Formula  Space group  System  Functional  Remark  Result  lab value
trigonal Hf$_7$N$_4$Ta  P3m1  -0.8% equibiaxial strain in (0001)  PBEsol  -  average DOS within approximately ±0.4 eV of the Fermi level 0.593 states/eV per atom; strain energy 2.509 meV per atom; half-trace of the in-plane stress tensor (compression negative) -3.380 GPa  -
trigonal As$_3$Ga$_8$P$_4$Sb  P3m1  -  r2SCAN  -  heat of formation -0.4 eV per atom  -
rhombohedral Cr$_3$O$_8$Zn$_3$  R$\bar{3}$m  parallel spins  LDA  -  largest local spin magnetic moment μ$_{spin}$ 2.139 Bohr magnetons  -
wurtzite zinc telluride  -  -2.4% equibiaxial strain in (10$\bar{1}$0)  HSE06  -  calculated lowest direct band-gap energy E$_{dir}$ 2.170 eV; hole effective mass (harmonic mean over directions) 0.303 mₑ; strain energy 10.32 meV per atom; half-trace of the in-plane stress tensor (compression negative) -2.555 GPa  ZnTe (P63mc): band gap 2.3 eV (nanostructure, micro-photoluminescence of single nanowires at room temperature); unstrained ZnTe (F-43m): hole mass 0.6 m_e (300 K)
Ga2HfO5  Cmcm  -  vdW-DF3-opt2  -  effective mass of electrons 0.35 mₑ  -
In7P4As3  R3m  R3m order with 14% unlike pairs  HSE06  -  calculated band gap E$_g$ 0.8 eV  -
monoclinic O$_8$Pb$_2$V$_3$  C2/m  -  PBEsol  -  heat of formation -2.0 eV per atom  -
trigonal AgCo$_4$W$_3$  P3m1  -  EAM (force field)  -  wavenumber of the lowest-lying optical phonon at the Brillouin zone centre (negative if imaginary) 34.03 cm-1  -
C4H8CuN2O4  P21/c  at 6 GPa  MN15  -  largest local spin magnetic moment μ$_{spin}$ 0.687 Bohr magnetons  -
orthorhombic NiRu$_2$Sn$_3$  Cmmm  using the Fe$_2$NiSn$_3$ cell parameters  PBEsol  -  net magnetic moment μ 0.1 μB/atom  -
monoclinic N$_3$W$_2$Zr$_2$  C2/m  under uniaxial strain of -0.8% in the [100] direction  HISS  -  V/N 12 Å^3/atom  -
triclinic C$_{34}$H$_{44}$  P$\bar{1}$  at 3 GPa  GW (G0W0@r2SCAN)  -  calculated band gap E$_g$ 2.9 eV  -
orthorhombic NbW$_2$  Cmcm  -  PBEsol+DMFT  -  largest paramagnetic-state d-shell local moment at long times 0.000 Bohr magnetons; largest instantaneous d-electron local moment 1.704 Bohr magnetons; quasiparticle mass enhancement factor m*/m$_b$ 1.026  -
monoclinic LuSe$_4$Ta  P2/c  at 1 GPa  PET-OMat-S (machine-learned potential)  -  V/N 24 Å^3/atom  -
orthorhombic AuCu$_2$GaTe$_4$  Fmm2  -  r2SCAN-L  -  average DOS within approximately ±0.4 eV of the Fermi level 0.549 states/eV per atom  -
rhombohedral HgSSeZn  R3m  +3% equibiaxial strain in (0001)  LDA  without LO-TO splitting  maximum zone-center phonon frequency (no LO-TO splitting) 271 cm-1  -
tetragonal Ir$_3$Ru$_2$  I4/mmm  -  PBEsol  -  calculated band gap E$_g$ 0.0 eV  -
trigonal Mo$_3$S$_6$Te$_2$Zr  P3m1  -  rev-vdW-DF2  -  heat of formation -0.9 eV per atom  -
rhombohedral Nb$_6$V  R$\bar{3}$  +1.5% equibiaxial strain in (0001)  r2SCAN  -  average DOS within approximately ±0.2 eV of the Fermi level 1.479 states/eV per atom; strain energy 3.496 meV per atom; half-trace of the in-plane stress tensor (compression negative) 1.554 GPa  -
trigonal Hg$_3$Mg$_2$S$_6$Zn  P3m1  at 1 GPa  PBEsol  -  V/N 23 Å^3/atom  -
Sc3ZrNi2  P4/mmm  on the lattice of Sc3ZrPd2  HSE06  -  average DOS within approximately ±0.2 eV of the Fermi level 0.741 states/eV per atom  -
Ca2HfFeO6  Fm-3m  on the lattice of Ba2HfFeO6  LDA  -  net magnetic moment μ 0.2 μB/atom  -
orthorhombic Bi$_2$LiNaTe$_4$  Imma  Imma ordered phase, 62% dissimilar pairs  SevenNet-l3i5 (machine-learned potential)  -  isotropic aggregate V$_S$ 1.502 km/s; elastic Debye temperature θ$_D$ 158.3 K  -
K2LiScBr6  I4/m  -  WC  -  heat of formation -1.8 eV per atom  -
tetragonal AlIrLiNb  P4$_2$/mmc  -  HSE06  -  calculated band gap E$_g$ 0.0 eV  -
orthorhombic MgP$_2$Sn$_2$  Cmc2$_1$  -  r2SCAN  doubtful: it includes the strain energy of another functional's geometry  heat of formation -0.2 eV per atom  -
Rb2CuRhF6  Fm-3m  -  TASK  -  effective mass of electrons 1.25 mₑ  -
monoclinic Se$_4$TeZr  C2/m  -  r2SCAN+rVV10  -  calculated band gap E$_g$ 0.7 eV  -
tetragonal Cl$_5$MoORb$_2$  I4mm  (110) plane strained biaxially by +2%, remaining dimensions unchanged  DD-r2SCANH  -  calculated band gap E$_g$ 4.8 eV  -
Ag4CuAl5  P4/mmm  on the lattice of Rh4CuAl5  WC  -  average DOS within approximately ±0.2 eV of the Fermi level 0.316 states/eV per atom  -
monoclinic C$_4$H$_2$N$_{10}$O$_7$  Pc  at 3 GPa  HSE06+D3(BJ)  doubtful: the cell isn't fully relaxed  calculated band gap E$_g$ 3.4 eV  -
tetragonal LiNaO$_4$S  I$\bar{4}$  -  B1WC  -  calculated lowest direct band-gap energy E$_{dir}$ 7.554 eV  -